IrRu₂MoO₈ (space group Pmmm, No. 47) was studied in PBE, where its V/N equals 10.9 Å3/atom.
Within PBEsol, NbAlP₂Cl₂ (space group P2/m, No. 10) is found to have a formation energy from the elements of -0.51 eV/atom.
TiSi (space group Cmmm, No. 65) (ε_biax = +3% in the (010) plane) was studied in PBEsol (remark: doubtful), where its strain energy E_s equals 11.49 meV/atom.
chalcopyrite CdSiAs₂ (space group I-42d, No. 122) was studied in PBEsol, where its hole eff. mass (directional harmonic avg.) equals 0.105 m_0.
Within SevenNet-0 (machine-learned potential), CuPt-ordered GaInSb₂ (uniaxial [0001] strain of +2.4%, laterally clamped) is found to have a strain energy E_s of 3.338 meV/atom and a uniaxial stress (tension positive) of 1.307 GPa.
W₂SSe₃ (space group P3m1, No. 156) was studied in vdW-DF-C09, where its electron effective mass equals 0.49 m_0.
CuK₂AsCl₆ (space group Fm-3m, No. 225) was studied in PBEsol, where its elastic stiffness c44 equals 14.74 GPa, its VRH Poisson's ratio equals 0.334, its polycrystalline longitudinal sound velocity equals 4.481 km s⁻¹, its shear sound speed (polycrystalline) equals 2.240 km s⁻¹ and its Θ_D (elastic) equals 259.8 K.
Within LDA, Bi₂Te₃ (space group R-3m, No. 166) is found to have a calculated smallest direct gap of 0.238 eV. Measurements on Bi2Te3 (R-3m) find a smallest direct gap of 0.18 eV.
Within PBE, SnTiPb₂O₆ (space group P4/mmm, No. 123) (using the Ba₂TiSnO₆ cell parameters) is found to have a calculated VBM–CBM gap of 1.75 eV.
A 2D slab of AsSbS₃ was studied in WC (remark: doubtful), where its ionization energy equals 5.69 eV.
Within PET-OMat-S (machine-learned potential), GaGeN₂ (space group P6₃/mmc, No. 194) is found to have a formation energy from the elements of 0.36 eV/atom.
Na₇InO₄ (space group C2/m, No. 12) was studied in PBE, where its calculated density equals 2.268 g/cc, its mean nearest-neighbor separation equals 2.200 Å, its a-axis length equals 7.748 Å, its cell parameter along the b axis equals 8.099 Å, its unit-cell parameter c equals 7.930 Å and its β (conventional cell) equals 90.99 deg.
Within PBE, Co₂Hf₃Si₃ (space group Cmcm, No. 63) is found to have a formation energy from the elements of -0.84 eV/atom.
Within revPBE, a 2D slab of SnSb₂S₂Te₂ (under an in-plane biaxial strain of +1%) is found to have a strain energy E_s of 1.067 meV/atom and a mean in-plane stress (σ_xx + σ_yy)/2 (negative in compression) of 0.862 N/m.
Within PBE, SbPO₅ (space group Cc, No. 9) (using the AsPO₅ cell parameters) is found to have a mean nearest-neighbor separation of 1.666 Å and a mean distance between the antimony site and the 4 closest atoms of 1.915 Å.
GeBi₂Sb₂S₇ (space group P-3m1, No. 164) was studied in rev-vdW-DF2, where its hole eff. mass (directional harmonic avg.) equals 0.401 m_0.
SnSc₂NiO₆ (space group P-6m2, No. 187) was studied in PBEsol, where its calculated density equals 5.159 g/cc, its mean nearest-neighbor separation equals 1.974 Å, its a-axis length equals 3.486 Å, its unit-cell parameter c equals 11.11 Å and its mean distance between the scandium site and the 7 closest atoms equals 2.229 Å.
Within PBE, AlYO₃ (space group R32, No. 155) (remark: doubtful) is found to have a hole eff. mass (directional harmonic avg.) of 1.713 m_0.
VCuS₂ (space group P-3m1, No. 164) was studied in PBE (remark: not the ground state), where its V/N equals 15.3 Å3/atom.
Within r2SCAN, Ba2SrTi3O9 (space group P4/mmm) (-3% uniaxial strain along [100]) is found to have a unit-cell parameter c of 12.00 Å, a calculated density of 5.832 g/cc, a mean nearest-neighbor separation of 2.121 Å, a minimum distance from O to its nearest neighbors of 1.925 Å, a largest O–ligand distance in the first coordination shell of 2.030 Å and a ⟨ε_⊥⟩ of 0.817 %.
TiZrCa₂O₆ (space group Fm-3m, No. 225) was studied in TASK, where its calculated smallest direct gap equals 3.518 eV.
MgZn4O5 (space group I-4m2) (-4.5% biaxial strain in the (100) plane, other dimensions held) was studied in PBE, where its calculated VBM–CBM gap equals 1.15 eV. Measurements on Mg0.2Zn0.8O (wurtzite, P63mc) find a band gap of 3.58 eV (film, 300 K, UV-Vis transmittance and reflectance).
HfSe₂ (space group Fm-3m, No. 225) was studied in LDA, where its formation energy from the elements equals -0.97 eV/atom.
Within PBEsol, In2ScBN4 (space group Cm) (on the lattice of Ga2ScBN4) is found to have a mean nearest-neighbor separation of 1.757 Å and a mean distance between the indium site and the 4 closest atoms of 2.041 Å.